First-principles data

- As1 In1(110) slab: r2SCAN+rVV10 ionization potential 5.10 eV [experiment: ionisation energy = 5.42 eV ((110) face)]
- O7 Pd1 S2(100) slab (space group P2_1/c): r2SCAN+rVV10 ionization potential 7.36 eV
- N5 P3(010) slab (space group Pna2_1): DFT (r2SCAN) ionization potential 7.12 eV
- Ni2 O4 Si1(100) slab (space group Fd-3m): r2SCAN+U ionization potential 6.82 eV
- NaFe2CrOF8 (space group Pnma), (110) surface: r2SCAN+U ionization potential 6.72 eV
- Mg1 S4 Sb2(001) slab (space group C2/m): r2SCAN+rVV10 ionization potential 5.64 eV
- Cl1 F6 K1(11-20) slab (space group R-3): DFT (r2SCAN) ionization potential 8.34 eV
- Bi1 La1 O1 S1 Se1(001) slab (space group P4/nmm): r2SCAN+rVV10 ionization potential 5.23 eV
- willemite-II Si3N4(110) slab: DFT (r2SCAN) ionization potential 7.36 eV
- B2 O3(010) slab (space group Imm2): DFT (r2SCAN) ionization potential 8.25 eV
- Co1 Ni3 O4(100) slab (space group I4/mmm): DFT (r2SCAN) ionization potential 4.10 eV
- As1 Mn1 Na1(001) slab (space group P4/nmm): r2SCAN+rVV10 ionization potential 2.49 eV
- Ag1 F30 Fe9 Ni1(100) slab (space group P-1): r2SCAN+U ionization potential 9.17 eV
- As1 Ga1(110) slab: DFT (r2SCAN) ionization potential 5.15 eV [experiment: ionisation energy = 5.56 eV ((110) face)]
- O4 Ti1 Zr1(011) slab (space group P2/c): DFT (r2SCAN) ionization potential 7.50 eV
- Ge1 Ra1 Te4 Tl2(110) slab (space group P-42_1c): DFT (r2SCAN) ionization potential 4.47 eV